First-principles data

Calculations on orthorhombic GeZrO4 in Cmmm, no. 65 with DFT-PBE yield a theoretical energy band gap of 1.3 eV. With revTPSS, we obtain for a free-standing 2D crystal of PbSe a theoretical energy band gap of 1.4 eV. With DFT (LDA), we obtain for a trigonal Zn3S2Se(11-20) slab in P3m1, no. 156 (7.7 Å slab) a theoretical energy band gap of 2.1 eV. With DFT-HSE06, we obtain for the (11-20) surface of SrCeO3 in P3m1 (3.8 Å film) a theoretical energy band gap of 3.8 eV. Calculations on a free-standing 2D crystal of W2Mo2TeSe7 with DFT-PBEsol yield a theoretical energy band gap of 0.0 eV. With HSEsol, we obtain for rucklidgeite (PbBi2Te4) in R-3m, no. 166 a theoretical energy band gap of 0.9 eV. In the lab, PbBi2Te4 (R-3m) shows a band gap of 0.23 eV (an indirect gap, at 17 K, by angle-resolved photoemission, on a single crystal). Calculations on a free-standing 2D crystal of BiSbSeTe2 with DFT-PBEsol yield a theoretical energy band gap of 0.7 eV. Calculations on a tetragonal Fe4Co(001) slab in I4/mmm, no. 139 (7.0 Å slab) with DFT (LDA) yield a theoretical energy band gap of 0.0 eV. With DFT-PBEsol, we obtain for a trirutile-type MgTa2O6(100) slab (4.7 Å slab) a theoretical energy band gap of 3.3 eV. Measurements on MgTa2O6 (P42/mnm) find an optical gap of 4.28 eV (at an unstated temperature, from the absorption edge in transmission, on a single crystal). Calculations on the (111) surface of Li2O in Fm-3m (8.0 Å film) with HSE06@PBE yield a theoretical energy band gap of 4.3 eV. Experimentally, bulk Li2O (Fm-3m) has a band gap of 8.0 eV. Calculations on an orthorhombic BaSiN2(001) slab in Cmce, no. 64 (11.3 Å slab) with DFT-PBEsol yield a theoretical energy band gap of 2.1 eV. Experiment gives bulk BaSiN2 (Cmce) an optical gap of 4.1 eV (roughly, at an unstated temperature). Calculations on tetragonal Na4H3F in P4/mmm, no. 123 with PBEsol+D3(BJ) yield a theoretical energy band gap of 3.8 eV. Calculations on rhombohedral InGaMgO4 in R3m, no. 160 with DFT-r2SCAN yield a theoretical energy band gap of 2.8 eV. Calculations on orthorhombic Ge2SSe in Pmc21, no. 26 with GLLB-SC yield a theoretical energy band gap of 1.6 eV. As measured, Ge2SSe (alloy, Pnma) has a band gap of 1.28 eV (optical absorption). With DFT-PBE, we obtain for a sheet of SnPtSe4 a theoretical energy band gap of 0.8 eV. Calculations on trigonal Ba2SrSi6N2O12 in P3, no. 143 with DFT-PBE yield a theoretical energy band gap of 4.8 eV. Calculations on a free-standing 2D crystal of rhombohedral Sb2S3 in R-3m, no. 166 (1-layer slab) with HSE06@PBE yield a theoretical energy band gap of 1.2 eV. In experiments on bulk Sb2S3 (orthorhombic stibnite, Pnma), the band gap is 1.7 eV (single crystal, optical absorption). Calculations on the (010) surface of orthorhombic CsPbBr3 in Pnma (6.8 Å film) with DFT-PBEsol yield a theoretical energy band gap of 3.4 eV. Calculations on trigonal MgCdZnO3 in P3m1, no. 156 with HSE06+D3(BJ)-ATM yield a theoretical energy band gap of 2.7 eV. Calculations on the (010) surface of SnGeN2 in Ima2 (3.9 Å film) with DFT-HSE06 yield a theoretical energy band gap of 1.8 eV. With DFT-r2SCAN, we obtain for a monoclinic Ta5Nb(100) slab in P2/m, no. 10 (8.5 Å slab) a theoretical energy band gap of 0.0 eV. Calculations on cubic Zn4Te3Se in P-43m, no. 215 with HSE06@PBE yield a theoretical energy band gap of 2.0 eV. With DFT-HSE06, we obtain for antifluorite K2O a theoretical energy band gap of 3.2 eV. Calculations on the (100) surface of GeSiO4 in P-421m (8.6 Å film) with HSEsol yield a theoretical energy band gap of 4.9 eV.